DFT results

r2SCAN gives RbCrIO6 (space group C2) a rigidity modulus of 23.1 GPa, a Young's modulus of elasticity of 61.3 GPa, a Poisson's ratio σ of 0.32, a mass per unit volume of 4.20 g/cm³, a bulk modulus under hydrostatic loading of 45.4 GPa and a universal anisotropy index A^U of 3.7.

r2SCAN predicts that orthorhombic K$_{2}$PdO$_{2}$ (space group #71) has a rigidity modulus of 20.6 GPa, a Young's modulus of elasticity of 55.9 GPa, a Poisson's ratio σ of 0.35, a mass per unit volume of 4.47 g/cm³, a bulk modulus under hydrostatic loading of 59.8 GPa and a universal anisotropy index A^U of 15. In the lab, K2PdO2 (Immm) shows a density of 4.436 g/cm³ (X-ray density, X-ray diffraction).

r2SCAN+rVV10 gives monoclinic Bi$_{2}$Te$_{3}$ (space group #12) a rigidity modulus of 13.3 GPa, a Young's modulus of elasticity of 33.8 GPa, a Poisson's ratio σ of 0.27, a mass per unit volume of 7.51 g/cm³, a bulk modulus under hydrostatic loading of 23.1 GPa and a universal anisotropy index A^U of 4.0. Experiment gives Bi2Te3 (R-3m) a shear modulus of 18 GPa (polycrystal, 300 K, resonant ultrasound), a Young's modulus of 32.4 GPa (single crystal, bulk, nanoindentation) and a bulk modulus of 28.1 GPa (powder, equation-of-state fit below 3.2 GPa). Experiment gives Bi2Te3 (tetradymite, R-3m) a density of 7.73 g/cm³.

r2SCAN gives trigonal Co$_{2}$Ga$_{2}$Sn (space group #164) a rigidity modulus of 64.0 GPa, a Young's modulus of elasticity of 164 GPa, a Poisson's ratio σ of 0.28, a mass per unit volume of 8.39 g/cm³, a bulk modulus under hydrostatic loading of 125 GPa and a universal anisotropy index A^U of 0.33.

r2SCAN predicts that HfTaFe4 (space group F-43m) has a rigidity modulus of 104 GPa, a Young's modulus of elasticity of 260 GPa, a Poisson's ratio σ of 0.26, a mass per unit volume of 11.6 g/cm³, a bulk modulus under hydrostatic loading of 178 GPa and a universal anisotropy index A^U of 0.08.

r2SCAN gives YSc2Al (space group Immm) a rigidity modulus of 41.6 GPa, a Young's modulus of elasticity of 101 GPa, a Poisson's ratio σ of 0.22, a mass per unit volume of 3.51 g/cm³, a bulk modulus under hydrostatic loading of 60.7 GPa and a universal anisotropy index A^U of 0.88.

r2SCAN gives triclinic RhSnF$_{6}$ (space group #2) a rigidity modulus of 19.7 GPa, a Young's modulus of elasticity of 48.3 GPa, a Poisson's ratio σ of 0.23, a mass per unit volume of 5.05 g/cm³, a bulk modulus under hydrostatic loading of 26.7 GPa and a universal anisotropy index A^U of 5.4.

r2SCAN+rVV10 gives orthorhombic K$_{2}$CuVSe$_{4}$ (space group #70) a rigidity modulus of 11.4 GPa, a Young's modulus of elasticity of 29.5 GPa, a Poisson's ratio σ of 0.30, a mass per unit volume of 3.95 g/cm³, a bulk modulus under hydrostatic loading of 22.7 GPa and a universal anisotropy index A^U of 1.8.

r2SCAN gives Y3Mg2AgAu3 (space group Amm2) a rigidity modulus of 25.5 GPa, a Young's modulus of elasticity of 69.4 GPa, a Poisson's ratio σ of 0.36, a mass per unit volume of 8.43 g/cm³, a bulk modulus under hydrostatic loading of 82.8 GPa and a universal anisotropy index A^U of 0.75.

r2SCAN gives rhombohedral Ti$_{3}$Nb$_{3}$Pt$_{2}$ (space group #155) a rigidity modulus of 97.8 GPa, a Young's modulus of elasticity of 252 GPa, a Poisson's ratio σ of 0.29, a mass per unit volume of 10.2 g/cm³, a bulk modulus under hydrostatic loading of 197 GPa and a universal anisotropy index A^U of 0.27.

r2SCAN gives brookite TiO2 (space group Pbca) a rigidity modulus of 89.7 GPa, a Young's modulus of elasticity of 236 GPa, a Poisson's ratio σ of 0.32, a mass per unit volume of 4.12 g/cm³, a bulk modulus under hydrostatic loading of 216 GPa and a universal anisotropy index A^U of 0.15. Measurements on TiO2 (Pbca) find a density of 4170 kg/m³, or 4.17 g/cm³ (brookite). Measurements on TiO2 (phase not stated) find a Poisson's ratio of 0.28 (polycrystal, 298 K). Measurements on TiO2 (rutile, P42/mnm) find a shear modulus of 110 GPa (298 K) and a bulk modulus of 213.6 GPa (single crystal, 298 K, isothermal, ultrasonic). Measurements on TiO2 (tetragonal) find a Young's modulus of 283 GPa.

r2SCAN predicts that rhombohedral Mg$_{2}$ZnRuO$_{6}$ (space group #146) has a rigidity modulus of 50.7 GPa, a Young's modulus of elasticity of 136 GPa, a Poisson's ratio σ of 0.34, a mass per unit volume of 4.98 g/cm³, a bulk modulus under hydrostatic loading of 143 GPa and a universal anisotropy index A^U of 1.9.

r2SCAN gives tetragonal Sm$_{2}$Pd$_{2}$Pb (space group #127) a rigidity modulus of 30.4 GPa, a Young's modulus of elasticity of 81.7 GPa, a Poisson's ratio σ of 0.34, a mass per unit volume of 10.3 g/cm³, a bulk modulus under hydrostatic loading of 86.7 GPa and a universal anisotropy index A^U of 0.16.

r2SCAN gives monoclinic Sc$_{4}$GeSeS$_{2}$ (space group #10) a rigidity modulus of 61.4 GPa, a Young's modulus of elasticity of 151 GPa, a Poisson's ratio σ of 0.23, a mass per unit volume of 4.27 g/cm³, a bulk modulus under hydrostatic loading of 91.3 GPa and a universal anisotropy index A^U of 0.45.

r2SCAN predicts that monoclinic Cu$_{3}$O$_{2}$F$_{2}$ (space group #14) has a rigidity modulus of 33.6 GPa, a Young's modulus of elasticity of 90.3 GPa, a Poisson's ratio σ of 0.34, a mass per unit volume of 5.43 g/cm³, a bulk modulus under hydrostatic loading of 93.3 GPa and a universal anisotropy index A^U of 0.29.

r2SCAN+U predicts that rhombohedral CuFe$_{2}$(PO$_{4}$)$_{3}$ (space group #167) has a rigidity modulus of 45.4 GPa, a Young's modulus of elasticity of 123 GPa, a Poisson's ratio σ of 0.35, a mass per unit volume of 3.58 g/cm³, a bulk modulus under hydrostatic loading of 133 GPa and a universal anisotropy index A^U of 0.76.

r2SCAN+U predicts that monoclinic CrVO$_{4}$ (space group #12) has a rigidity modulus of 74.2 GPa, a Young's modulus of elasticity of 193 GPa, a Poisson's ratio σ of 0.30, a mass per unit volume of 4.08 g/cm³, a bulk modulus under hydrostatic loading of 157 GPa and a universal anisotropy index A^U of 0.50. Experiment gives CrVO4 (CrVO4-type, Cmcm) a bulk modulus of 63 GPa.

r2SCAN+U predicts that monoclinic SrMoSiO$_{5}$ (space group #15) has a rigidity modulus of 56.9 GPa, a Young's modulus of elasticity of 149 GPa, a Poisson's ratio σ of 0.31, a mass per unit volume of 4.72 g/cm³, a bulk modulus under hydrostatic loading of 128 GPa and a universal anisotropy index A^U of 2.3.

r2SCAN predicts that triclinic Lu$_{4}$Hf$_{3}$O$_{12}$ (space group #2) has a rigidity modulus of 86.7 GPa, a Young's modulus of elasticity of 224 GPa, a Poisson's ratio σ of 0.29, a mass per unit volume of 9.88 g/cm³, a bulk modulus under hydrostatic loading of 180 GPa and a universal anisotropy index A^U of 0.32.

r2SCAN predicts that orthorhombic Sc$_{2}$CoNiGa$_{4}$ (space group #38) has a rigidity modulus of 59.1 GPa, a Young's modulus of elasticity of 152 GPa, a Poisson's ratio σ of 0.29, a mass per unit volume of 6.61 g/cm³, a bulk modulus under hydrostatic loading of 119 GPa and a universal anisotropy index A^U of 0.92.

r2SCAN gives orthorhombic TiCu$_{4}$ (space group #62) a rigidity modulus of 57.2 GPa, a Young's modulus of elasticity of 153 GPa, a Poisson's ratio σ of 0.34, a mass per unit volume of 8.13 g/cm³, a bulk modulus under hydrostatic loading of 160 GPa and a universal anisotropy index A^U of 0.70.

r2SCAN predicts that orthorhombic La$_{3}$Cu$_{2}$Zn$_{2}$Si$_{4}$ (space group #71) has a rigidity modulus of 62.9 GPa, a Young's modulus of elasticity of 153 GPa, a Poisson's ratio σ of 0.22, a mass per unit volume of 5.96 g/cm³, a bulk modulus under hydrostatic loading of 90.4 GPa and a universal anisotropy index A^U of 0.19.

r2SCAN gives FeCoNiPt (space group Pmmm) a rigidity modulus of 98.1 GPa, a Young's modulus of elasticity of 255 GPa, a Poisson's ratio σ of 0.30, a mass per unit volume of 12.4 g/cm³, a bulk modulus under hydrostatic loading of 212 GPa and a universal anisotropy index A^U of 1.4.

r2SCAN+rVV10 predicts that orthorhombic CsHoCdTe$_{3}$ (space group #63) has a rigidity modulus of 14.9 GPa, a Young's modulus of elasticity of 36.6 GPa, a Poisson's ratio σ of 0.23, a mass per unit volume of 6.00 g/cm³, a bulk modulus under hydrostatic loading of 21.1 GPa and a universal anisotropy index A^U of 0.91. In the lab, it shows a density of 5.977 g/cm³ (orthorhombic, calculated from X-ray cell).